hybrid DFT (HSE06) predicts that triclinic Li₂Se₂ (P1̄, no. 2) has a calculated E_g (direct) of 1.71 eV and a calculated band gap including spin-orbit coupling of 1.50 eV. hybrid DFT (HSE06) predicts that orthorhombic TiSnO₄ (Cmmm, no. 65) has a calculated E_g (direct) of 3.40 eV. hybrid DFT (HSE06) predicts that TlBS2 (R-3c) has a calculated E_g (direct) of 2.70 eV and a calculated band gap including spin-orbit coupling of 2.43 eV. hybrid DFT (HSE06) gives orthorhombic SiS (Cmcm, no. 63) a calculated E_g (direct) of 0.97 eV, a density ρ of 1.96 g cm⁻³ and a ΔE vs. competing phases of 91 meV atom⁻¹. Experimentally, SiS (phase not stated) has a density of 1.85 g/cm³. DFT (r2SCAN) predicts that orthorhombic Ca₂AlF₇ (Pnma, no. 62) has a calculated E_g (direct) of 8.17 eV. hybrid DFT (HSE06) predicts that InAlS3 (P61) has a calculated E_g (direct) of 3.53 eV and a calculated band gap including spin-orbit coupling of 3.44 eV. hybrid DFT (HSE06) gives Ag2In2TeSe3 (C2) a calculated E_g (direct) of 0.92 eV. hybrid DFT (HSE06) predicts that monoclinic Ga₂Si₂O₇ (P2₁/c, no. 14) has a calculated E_g (direct) of 5.84 eV, a calculated band gap including spin-orbit coupling of 5.81 eV, a density ρ of 4.21 g cm⁻³ and a ΔE vs. competing phases of 41 meV atom⁻¹. hybrid DFT (HSE06) gives 3R-CuAlO₂ a calculated E_g (direct) of 3.99 eV, a density ρ of 5.11 g cm⁻³ and a ΔE vs. competing phases of -35 meV atom⁻¹. Experiment gives it a density of 5.104 g/cm³ (rhombohedral, X-ray). hybrid DFT (HSE06) gives orthorhombic MnMoN₂ (Pbcm, no. 57) a calculated E_g (direct) of 1.65 eV. hybrid DFT (HSE06) gives MnWO4 (P2/c) a calculated E_g (direct) of 3.26 eV. hybrid DFT (HSE06) gives cubic K₃BiO₃ (P2₁3, no. 198) a calculated E_g (direct) of 4.57 eV. r2SCANh gives B-Nb₂O₅ (C2/c, no. 15) a calculated E_g (direct) of 4.06 eV, a calculated band gap including spin-orbit coupling of 3.92 eV, a density ρ of 5.27 g cm⁻³ and a ΔE vs. competing phases of -78 meV atom⁻¹. Experimentally, Nb2O5 (C2/c) has a density of 5.29 g/cm³ (B, X-ray). Experimentally, Nb2O5 (Pbam) has a band gap of 3.35 eV (powder, diffuse reflectance). Experimentally, Nb2O5 (orthorhombic, Pbam) has a band gap of 3.5 eV. hybrid DFT (HSE06) gives Ca3Ga3TaSi2O14 (P321) a calculated E_g (direct) of 5.98 eV. r2SCAN+rVV10 gives Ca5Al2Sb6 (Pbam) a calculated E_g (direct) of 0.37 eV. Experiment gives it a band gap of 0.5 eV. r2SCAN+rVV10 predicts that BiScO4 (I41md) has a calculated E_g (direct) of 0.44 eV. hybrid DFT (HSE06) gives orthorhombic BaGeO₃ a calculated E_g (direct) of 5.55 eV. hybrid DFT (HSE06) gives tetragonal BaSe₃ (P4̄2₁m, no. 113) a calculated E_g (direct) of 1.99 eV, a density ρ of 5.38 g cm⁻³ and a ΔE vs. competing phases of 1 meV atom⁻¹. Experimentally, it has a smallest direct gap of 1.7 eV (powder, optical absorption edge) and a density of 5.52 g/cm³ (BaS3 type, X-ray powder diffraction). hybrid DFT (HSE06) predicts that tetragonal Hg(CN)₂ (I4̄2d, no. 122) has a calculated E_g (direct) of 6.22 eV and a calculated band gap including spin-orbit coupling of 5.85 eV. hybrid DFT (HSE06) gives Cu2In2SiS6 (C2) a calculated E_g (direct) of 2.08 eV. hybrid DFT (HSE06) predicts that Al2Te2Se (Imm2) has a calculated E_g (direct) of 2.70 eV. r2SCANh gives tetragonal spinel LiZnNbO₄ a calculated E_g (direct) of 4.51 eV, a calculated band gap including spin-orbit coupling of 4.36 eV, a density ρ of 4.96 g cm⁻³ and a ΔE vs. competing phases of -2 meV atom⁻¹. HSE06+D3 predicts that LiGaGe-type LiBeSb has a calculated E_g (direct) of 1.58 eV, a calculated band gap including spin-orbit coupling of 1.04 eV, a density ρ of 4.90 g cm⁻³ and a ΔE vs. competing phases of 18 meV atom⁻¹. hybrid DFT (HSE06) gives tetragonal AgIn₂SbTe₂ (I4̄m2, no. 119) a calculated E_g (direct) of 0.47 eV, a calculated band gap including spin-orbit coupling of 0.24 eV, a density ρ of 5.73 g cm⁻³ and a ΔE vs. competing phases of 9 meV atom⁻¹. hybrid DFT (HSE06) predicts that Ba3NbAs3O (Pnma) has a calculated E_g (direct) of 1.65 eV. hybrid DFT (HSE06) gives AsSe2 (P21) a calculated E_g (direct) of 1.44 eV. hybrid DFT (HSE06) predicts that trigonal BaBi₂O₆ (P3̄1m, no. 162) has a calculated E_g (direct) of 2.89 eV. Experimentally, BaBi2O6 (P-31m) has a band gap of 2.6 eV (powder, 295 K, diffuse reflectance). hybrid DFT (HSE06) gives Li2SO4 (P21/c) a calculated E_g (direct) of 7.90 eV. r2SCAN0 predicts that rocksalt SrO has a calculated E_g (direct) of 5.94 eV, a density ρ of 5.08 g cm⁻³ and a ΔE vs. competing phases of -839 meV atom⁻¹. In the lab, it shows a smallest direct gap of 5.79 eV (NaCl type, single crystal, 2 K, direct gap at X point) and a density of 5.1 g/cm³ (cubic, 298 K). hybrid DFT (HSE06) gives rhombohedral K₈As₂Te (R3̄m, no. 166) a calculated E_g (direct) of 1.07 eV. hybrid DFT (HSE06) gives orthorhombic Cu₂CdSiTe₂S₂ (Fmm2, no. 42) a calculated E_g (direct) of 1.30 eV, a calculated band gap including spin-orbit coupling of 1.15 eV, a density ρ of 5.15 g cm⁻³ and a ΔE vs. competing phases of 73 meV atom⁻¹. hybrid DFT (HSE06) predicts that orthorhombic K₂SnTe₂ (Cmc2₁, no. 36) has a calculated E_g (direct) of 1.76 eV.